indium arsenide InAs by DFT-PBEsol (remark: doubtful: the k-mesh, or the interpolation on it, may be too coarse) => Hill shear modulus 18.68 GPa, polycrystalline Young's modulus (Hill) 50.43 GPa, elastic stiffness constant C11 73.84 GPa, elastic stiffness constant C12 46.84 GPa, elastic stiffness constant C44 23.23 GPa, Hill-averaged Poisson ratio 0.349 [measured: shear modulus 28 GPa, Young's modulus 74 GPa, C11 83.29 GPa (zinc blende, 300 K), C12 45.26 GPa (zinc blende, 300 K), C44 39.59 GPa, Poisson's ratio 0.282 (isotropic average of measured elastic constants)]
Sb₂SeTe₂, Se-site S in a sheet, substituted fraction x = 1/7 by MS2 (remark: doubtful) => ionization potential 5.13 eV
bcc Cr, (111) surface plane, 8.9 Å thick film by r2SCAN+rVV10 => work function Φ 4.28 eV [measured: Cr (Im-3m): work function 4.5 eV (approximate)]
tetragonal Y₂VPO₈ (I4̄m2) by SevenNet-l3i5 (machine-learned potential) => B0 128 GPa
alpha-Al₂S₃ (P6₁), S-site P (site 2 of 3), substituted fraction x = 1/18 by DFT-PBE => ΔE_sub 2.48 eV
rock-salt ZnO, neutral O vacancy, 32-atom simulation cell, Zn-rich chemical potentials by DFT (LDA) (remark: doubtful: it includes the strain energy of another functional's geometry) => E_f 1.58 eV
trigonal intermetallic LiAg₂ (P3̄m1) by RPBE => DOS within ~0.2 eV of EF 0.299 states/eV per atom, average band velocity magnitude at EF 10.86 10⁵ m/s
monoclinic ordered K₀.₅Rb₀.₅TaO₃ (C2/m) by SevenNet-l3i5 (machine-learned potential) => B0 65 GPa
Ta3Nb2Si3C2 (Imm2) by optB88-vdW => volume per atom 14.8 Å³ per atom
tetragonal tantalum phosphide TaP (I4₁md), (110) surface plane, 4.7 Å thick film by DFT-r2SCAN => work function Φ 4.62 eV
rhombohedral magnesium tin arsenide Mg₂Sn₂As₃ (R3m), (112̄0) surface plane, 8.1 Å thick film by DFT-PBE => calculated band-gap energy 0.43 eV
fergusonite YNbO₄, (010) surface plane, 10.9 Å thick film by DFT-PBE => ionization potential 6.82 eV
Au (Fm-3m), (111) surface, 11.8 Å film by PW91 => DOS within ~0.2 eV of EF 0.307 states/eV per atom
zinc-blende CdSe (F-43m), (110) surface, 10.7 Å film by DFT-PBEsol => ionization potential 5.65 eV [measured: CdSe (phase not stated): ionisation energy 6.62 eV (single crystal, (110) face, 1x1 surface)]
layered LiTiO₂ by DFT-PBEsol => DOS within ~0.4 eV of EF 0.401 states/eV per atom
perovskite KNiF₃, K-site Ba, 25% Ba-doped by DFT-PBEsol => largest atomic spin magnetic moment 1.543 Bohr magnetons